Simulation summary

Task: estimate the r²SCAN+U result for NaFeMo2O8 (space group C2/c).
Answer: E_form -1.95 eV per atom

Q: What does the study of adsorption in HSE06 (starting from r²SCAN's structures) give for a (121) slab of perovskite YVO₃ (space group No. 62)?
A: The E_ads of H₂O (HSE06) is -1.06 eV, the E_ads of NH₃ (HSE06) is -1.21 eV and the H₂O adsorption energy minus NH₃ adsorption energy with the HSE06 hybrid functional is 0.15 eV.

Task: estimate the r²SCAN with the RPA's correction result for MgPd₂Ag (space group No. 139).
Answer: average vacancy-set energy with RPA correction 1.51 eV

Task: estimate the r²SCAN+U result for gadolinium titanate pyrochlore.
Answer: computed band gap 3.33 eV
Measurements on it find a band gap of 3.5 eV (cubic pyrochlore).

Task: estimate the r²SCAN+rVV10 result for a (101̄) slab of InV₂O₆ (space group No. 12).
Answer: specific surface energy 0.87 J m⁻²

Task: estimate the r²SCAN+rVV10 result for ScSbSe3 (space group Pnma).
Answer: volume per atom 26.2 Å³/atom

Task: estimate the DFT-r2SCAN result for ThMn₃Al₂ (space group No. 65).
Answer: volume per atom 18.0 Å³/atom

Task: estimate the DFT-r2SCAN result for lanthanum(III) tungstate (space group No. 15).
Answer: bulk modulus B 63 GPa
As measured, La2W3O12 (C2/c) has a bulk modulus of 63.4 GPa (powder, diamond-anvil-cell XRD to 6 GPa).

Task: estimate the HSE06+D3 result for cesium aluminate (space group No. 227).
Answer: volume per atom 16.4 Å³/atom
When it is measured, the volume is 16.60 Å³/atom (diffraction).

Task: estimate the r²SCAN+U+rVV10 result for CuMnVO₄ (space group No. 63).
Answer: volume per atom 11.5 Å³/atom
Experimentally, it has a volume of 11.67 Å³/atom (293 K, diffraction).

Task: estimate the r²SCAN with independent particles and HSE06's gap result for BaLa₂ZnO₅ (space group No. 140) (gap: HSE06, wavelength: 589, thickness: 500).
Answer: spread of the absorption onset energy E_onset between polarisations 0.16 eV, abs. coeff. (589 nm) 0.00 per μm, photovoltaic efficiency limit for an absorber thickness of 500 nm 0.0 %, ε_∞ (IPA) 4.14 and reciprocal dispersive power 37.7

Task: estimate the DFT-r2SCAN result for a (101̄) slab of NiGa₇Al₂₄N₃₂ (space group No. 8) (remark: may be polar).
Answer: specific surface energy 3.03 J m⁻²

Task: estimate the DFT-r2SCAN result for a (110) slab of Rb₂Ca₂(SO₄)₃ (space group No. 198) (remark: perhaps lowered by a distortion).
Answer: specific surface energy 0.60 J m⁻²

Q: What does DFT-r2SCAN give for Ir3Si (space group I4/mcm)?
A: The E_form is -0.40 eV per atom.
Experiment gives Ir3Si (I4/mcm) a formation enthalpy of -36.7 kcal/mol (298 K).

Q: What does DFT-r2SCAN give for Sr₁₆Nb₇SbO₂₄N₈ (space group No. 38)?
A: The volume per atom is 14.8 Å³/atom.

Q: What does DFT-r2SCAN give for Ti₂SiN (space group No. 194)?
A: The bulk modulus B is 194 GPa.

Q: What does DFT-r2SCAN give for Ca₃Pt₂Al (space group No. 227)?
A: The volume per atom is 22.2 Å³/atom.

Task: estimate the r²SCAN+D4 result for cadmium telluromolybdate (space group No. 113).
Answer: static dielectric constant ε_0 24.2

Q: What does DFT-r2SCAN give for a (101̄1) slab of Mg₁₄AlSb (space group No. 187)?
A: The specific surface energy is 0.66 J m⁻².

Task: estimate the DFT-r2SCAN result for the (0001) surface of HfZr3C2 (space group R-3m).
Answer: specific surface energy 1.66 J m⁻²

Task: estimate the HSE06+D3 result for AlSe (space group P63/mmc).
Answer: magnetic moment 0.00 μB per atom

Q: What does r²SCAN+U give for the (11-20) surface of rhombohedral BiFeO3 (space group R3c) (on: cation)?
A: The adsorption energy E_ads of CO on a surface metal or metalloid cation is -0.35 eV.

Q: What does HSEsol give for Tl₂₄MgHg₇Br₄₀ (space group No. 119)?
A: The computed E_g (with SOC) is 2.52 eV, the ρ is 6.94 g cm⁻³ and the formation energy ΔE_cp relative to the most competing phases is 21 meV atom⁻¹.

Q: What does DFT-r2SCAN give for the (112) surface of Mn2Fe3Ga3 (space group Pmmm)?
A: The WF is 4.58 eV.

Q: What does DFT-r2SCAN give for LuRh3B2 (space group P6/mmm)?
A: The magnetic moment is 0.00 μB per atom.

Task: estimate the r²SCAN+rVV10 result for the (10-11) surface of Bi3ScS6 (space group R-3).
Answer: specific surface energy 0.48 J m⁻²

Q: What does r²SCAN+rVV10 give for Bi4SeS5 (space group R-3m)?
A: The E_form is -0.41 eV per atom.

Q: What does DFT-r2SCAN give for La₈Zn₇GeC₈ (space group No. 8)?
A: The ρ is 5.94 g cm⁻³, the formation energy ΔE_cp relative to the most competing phases is 19 meV atom⁻¹, the atomization energy per atom is 4.83 eV per atom and the electronic DOS g(E_F) is 0.57 per eV per atom.

Q: What does DFT-r2SCAN give for HoZrN₂ (space group No. 166) (remark: 4f moments left out)?
A: The magnetic moment is 0.00 μB per atom.

Task: estimate the HSE06 with spin-orbit coupling where it matters, averaged at 300 K, over all directions result for CuCd₂GaSe₄ (space group No. 121).
Answer: average hole effective mass (HSE06) 0.94 m0

Task: estimate the DFT-r2SCAN result for potassium ditellurite (space group No. 14).
Answer: ρ 4.24 g cm⁻³, formation energy ΔE_cp relative to the most competing phases -20 meV atom⁻¹ and atomization energy per atom 3.76 eV per atom

Q: What does DFT-r2SCAN give for ZrTi₂Co₃ (space group No. 123)?
A: The maximum on-site magnetic moment is 1.43 μB, the magnetization is 0.38 T, the magnitude of the spin polarisation P at the Fermi energy is 62 % and the min(E_non-FM) − E_FM is 14 meV per magnetic atom.